Computed values

alpha-PtO2 (P-3m1) by r2SCAN+D3(BJ) (remark: without LO-TO splitting) → top optical phonon 575 cm⁻¹ [measured: highest zone-centre phonon 560 cm⁻¹ (α, Eg, highest of Raman-active modes only, Raman scattering)]
Au6LiAg (Cmmm, #65) by DFT (PBEsol) (remark: without LO-TO splitting) → top optical phonon 291 cm⁻¹
Ga4AlBAs6 (P3m1, #156) by DFT (r2SCAN) (remark: without LO-TO splitting) → top optical phonon 637 cm⁻¹
magnesite (magnesium carbonate) (R-3c, #167), -1.5% uniaxial strain parallel to [1-100] by DFT (PBEsol) (remark: without LO-TO splitting) → top optical phonon 1456 cm⁻¹ [measured: unstrained MgCO3 (R-3c): highest zone-centre phonon 1446 cm⁻¹ (single crystal, Raman)]
Mn3Pb (P63/mmc, #194) by DFT (PBEsol) (remark: without LO-TO splitting) → top optical phonon 253 cm⁻¹
Ba3Sr3P3ICl2 (Cm), -2.4% biaxial strain in the (001) plane by DFT (PBEsol) (remark: without LO-TO splitting) → top optical phonon 257 cm⁻¹
LuSc2N (R-3m, #166) by MACE-MPA-0 (machine-learned potential) (remark: without LO-TO splitting) → top optical phonon 416 cm⁻¹
TaNbRu4Ir2 (I4/mmm, #139), with the lattice vectors of TaNbRu4Ni2 by SevenNet-0 (machine-learned potential) (remark: without LO-TO splitting) → top optical phonon 220 cm⁻¹
VCu (P4/nmm, #129), at p = 16 GPa by DFT (r2SCAN) (remark: without LO-TO splitting) → top optical phonon 301 cm⁻¹
MgCd2Zn3S6 (Pmm2, #25) by DFT (PBEsol) (remark: without LO-TO splitting) → top optical phonon 393 cm⁻¹
Zn8Se3Te5 (P3m1) by DFT (r2SCAN) (remark: without LO-TO splitting) → top optical phonon 231 cm⁻¹
Hf2V3Co (R-3m, #166) by DFT (PBEsol) (remark: without LO-TO splitting) → top optical phonon 331 cm⁻¹
rhombohedral trinickel carbide, biaxially strained by +2.4% in the (0001) plane, cell otherwise fixed by MACE-MPA-0 (machine-learned potential) (remark: without LO-TO splitting) → top optical phonon 570 cm⁻¹
Ti4TaPd3 (P4/mmm, #123) by PET-MAD-S 1.6 (machine-learned potential) (remark: without LO-TO splitting) → top optical phonon 247 cm⁻¹
KInO2 (P63/mmc), +1% biaxial strain in the (11-20) plane by hybrid DFT (HSE06) (remark: without LO-TO splitting) → top optical phonon 517 cm⁻¹
RbCdIrBr4Cl2 (C2, #5), +3.6% equibiaxial strain in (100) by DFT (PBEsol) (remark: without LO-TO splitting) → top optical phonon 318 cm⁻¹
NaAgLiSb (P63mc, #186), +1% equibiaxial strain in (0001) by DFT (PBEsol) (remark: without LO-TO splitting) → top optical phonon 319 cm⁻¹
ordered Li3As0.5Sb0.5 (P-6m2, #187) by PET-OMat-S (machine-learned potential) (remark: without LO-TO splitting) → top optical phonon 449 cm⁻¹
InBiOTe (Cmme), at 1.5 GPa by MACE-MPA-0 (machine-learned potential) (remark: without LO-TO splitting) → top optical phonon 373 cm⁻¹
WRu3Al2 (P4/mmm), +1% biaxial strain in the (100) plane by DFT (r2SCAN) (remark: without LO-TO splitting) → top optical phonon 351 cm⁻¹
Nb3B4 (Immm, #71) by DFT (r2SCAN) (remark: without LO-TO splitting) → top optical phonon 744 cm⁻¹
Be4CdTe5 (I-4m2), -1.6% uniaxial strain along [001] by hybrid DFT (HSE06) (remark: without LO-TO splitting) → top optical phonon 522 cm⁻¹
RbCl2 (I4/mmm, #139), with the lattice vectors of CsCl2 by DFT (PBEsol) (remark: without LO-TO splitting) → top optical phonon 366 cm⁻¹
Zn3MoO6 (R-3, #148) by PET-OMat-S (machine-learned potential) (remark: without LO-TO splitting) → top optical phonon 765 cm⁻¹
Y3AgAl3Ge2 (P-62m, #189) by PET-MAD-S 1.6 (machine-learned potential) (remark: without LO-TO splitting) → top optical phonon 274 cm⁻¹
Ag3PS4 (P-43m), +1.5% biaxial strain in the (111) plane, other dimensions held by PET-MAD-S 1.6 (machine-learned potential) (remark: without LO-TO splitting) → top optical phonon 461 cm⁻¹
Ni2Cl5F3 (Cm, #8), with the lattice vectors of Pd2Cl5F3 by DFT (r2SCAN) (remark: without LO-TO splitting) → top optical phonon 663 cm⁻¹
Hf3TaCN3 (P3m1, #156) by DFT (PBEsol) (remark: without LO-TO splitting) → top optical phonon 707 cm⁻¹
BaCaZnAg (Amm2) by DFT (PBEsol) (remark: without LO-TO splitting) → top optical phonon 149 cm⁻¹
Y2GaSi2 (Immm, #71) by PET-MAD-S 1.6 (machine-learned potential) (remark: without LO-TO splitting) → top optical phonon 382 cm⁻¹
Sb2O2Te (I4/mmm, #139) by MACE-MPA-0 (machine-learned potential) (remark: without LO-TO splitting) → top optical phonon 336 cm⁻¹
Lu2Cl3I3 (P-6) by DFT (r2SCAN) (remark: without LO-TO splitting) → top optical phonon 277 cm⁻¹